{"formula": "Cu2Ba2O3", "sg": "C2/m, #12", "xc": "r2SCAN meta-GGA", "mean electronic dielectric constant ε∞": 4.208, "long-wavelength refractive index n∞ averaged over polarisation directions": 2.051}
{"formula": "InZnTi4N2", "sg": "P-6m2, #187", "xc": "PET-MAD-S 1.6 (machine-learned potential)", "remark": "without LO-TO splitting", "highest phonon wavenumber at q = 0 (without LO–TO splitting) [1/cm]": 584}
{"formula": "BeZn3Te3S", "sg": "Cm", "xc": "HSE06 hybrid DFT", "calculated energy band gap [eV]": 2.49}
{"formula": "IrSrCsH6", "sg": "F-43m, #216", "xc": "DFT (PBEsol)", "lowest zone-center optical phonon frequency (negative if imaginary) [1/cm]": 67.35, "mean electronic dielectric constant ε∞": 3.715, "long-wavelength refractive index n∞ averaged over polarisation directions": 1.927, "birefringence Δn (ne − no)": 0.000}
{"formula": "ordered Mg0.2Cd0.8Se0.4Te0.6", "sg": "I-4m2, #119", "xc": "HSE06 hybrid DFT", "calculated energy band gap [eV]": 1.59}
{"formula": "Sn5HfSe12", "sg": "C2, #5", "xc": "HSE06 hybrid DFT", "remark": "doubtful: it relaxed to a cell whose proportions differ from the given one's by over 8%", "calculated energy band gap [eV]": 2.08}
{"formula": "Mg3RhAg2", "sg": "P4/mmm", "xc": "DFT-LDA", "atomic volume [Å3/atom]": 16.0}
{"formula": "VC2", "sg": "P6/mmm, #191", "case": "on the lattice of VB2", "xc": "HSE12s", "remark": "doubtful; without LO-TO splitting", "highest phonon wavenumber at q = 0 (without LO–TO splitting) [1/cm]": 553}
{"formula": "PtCaSe6", "sg": "P-1, #2", "xc": "DFT (PBEsol)", "theoretical density [g/cm3]": 5.414, "mean NN distance [Å]": 2.470, "a [Å]": 5.307, "unit-cell parameter b [Å]": 5.652, "lattice parameter c [Å]": 7.380, "avg. NN distance at the Ca site (8 neighbors) [Å]": 3.078}
{"formula": "W3TaHf4Si4", "sg": "I-42m, #121", "case": "-2.25% biaxial strain in the (001) plane", "xc": "MACE-MPA-0 (machine-learned potential)", "remark": "without LO-TO splitting", "highest phonon wavenumber at q = 0 (without LO–TO splitting) [1/cm]": 358}
{"formula": "Ni4Ti", "sg": "I4/m, #87", "xc": "MACE-MPA-0 (machine-learned potential)", "incompressibility [GPa]": 170}
{"formula": "Pd3Te2", "sg": "R32, #155", "xc": "r2SCAN meta-GGA", "average DOS within approximately ±0.4 eV of the Fermi level [states/eV per atom]": 0.353}
{"formula": "GaCu2CaSi", "sg": "I4mm, #107", "xc": "rMS-RPBEl", "E_f [eV atom⁻¹]": -0.32}
{"formula": "PtMnO3", "sg": "R-3, #148", "xc": "r2SCAN meta-GGA", "remark": "doubtful", "effective mass of electrons [mₑ]": 2.05}
{"formula": "AuLaSb2", "sg": "P4/nmm, #129", "xc": "r2SCAN+rVV10", "average DOS within approximately ±0.2 eV of the Fermi level [states/eV per atom]": 0.248}
{"formula": "RbLiPdF6", "sg": "P312", "xc": "r2SCAN meta-GGA", "εs": 4.8}
{"formula": "ZrPdSn", "sg": "F-43m", "xc": "evGW@r2SCAN", "calculated energy band gap [eV]": 0.85}
{"formula": "TaP", "sg": "I41md", "xc": "vdW-DF2", "lowest zone-center optical phonon frequency (negative if imaginary) [1/cm]": 125.1}
{"formula": "CdGeI4", "sg": "P2/m, #10", "xc": "HSE06 hybrid DFT", "remark": "doubtful: it includes the strain energy of another functional's geometry", "alloy formation enthalpy from the R-3m parent compounds GeI2 and CdI2 [meV/atom]": 7.819}
{"formula": "SnZnPb2S4", "sg": "Pmm2, #25", "xc": "PET-MAD-S 1.6 (machine-learned potential)", "lowest zone-center optical phonon frequency (negative if imaginary) [1/cm]": -145.2}
{"formula": "TaNb2HfC4", "sg": "Pmm2, #25", "xc": "r2SCAN meta-GGA", "atomic volume [Å3/atom]": 11.5}
{"formula": "WYMgBaO6", "sg": "Cm, #8", "xc": "DFT (PBEsol)", "atomic volume [Å3/atom]": 13.1}
{"formula": "LuFCl2", "sg": "C2/c, #15", "xc": "DFT (PBEsol)", "atomic volume [Å3/atom]": 19.1}
{"formula": "Pt2Ta", "sg": "Immm, #71", "xc": "optB88-vdW", "atomic volume [Å3/atom]": 16.2, "experiment": "Pt2Ta (Cmcm): volume 15.90 Å³/atom (diffraction)"}
{"formula": "Ga3La2Sc", "sg": "P4/mmm, #123", "xc": "r2SCAN meta-GGA", "lowest zone-center optical phonon frequency (negative if imaginary) [1/cm]": 67.80}
{"formula": "RhMnCaP2", "sg": "I-4m2, #119", "case": "+0.5% uniaxial strain along [100]", "xc": "DFT (PBEsol)", "remark": "without LO-TO splitting", "highest phonon wavenumber at q = 0 (without LO–TO splitting) [1/cm]": 396}
{"formula": "ordered Ga0.75Al0.25Sb0.25P0.75", "sg": "Pm, #6", "xc": "DFT-LDA", "remark": "doubtful: the gap is so narrow that the bands may be inverted", "directional harmonic mean hole mass ⟨1/mh*⟩⁻¹ [mₑ]": 0.175}
{"formula": "BaRh2Mg3", "sg": "P6/mmm", "xc": "DFT (PBEsol)", "atomic volume [Å3/atom]": 21.5}
{"formula": "ordered Mg0.4Zn0.6S0.8Te0.2", "sg": "R3m, #160", "case": "-1.5% biaxial strain in the (0001) plane", "xc": "HSE06 hybrid DFT", "atomic volume [Å3/atom]": 22.4}
{"formula": "Ni8CrV", "sg": "P4/m, #83", "case": "-2.4% biaxial strain in the (001) plane", "xc": "DFT (PBEsol)", "atomic volume [Å3/atom]": 10.3}
{"formula": "Ba2CN2Br2", "sg": "C2/m, #12", "case": "-1% biaxial strain in the (001) plane", "xc": "r2SCAN meta-GGA", "strain energy [meV/atom]": 0.742, "average in-plane stress (tensile positive) [GPa]": -0.447}
{"formula": "MgZn3O4", "sg": "P-43m", "case": "-3% uniaxial strain along [001]", "xc": "MN15", "calculated energy band gap [eV]": 4.74, "experiment": "MgZn3O4 (alloy, P63mc): band gap 3.83 eV (film, optical absorption)"}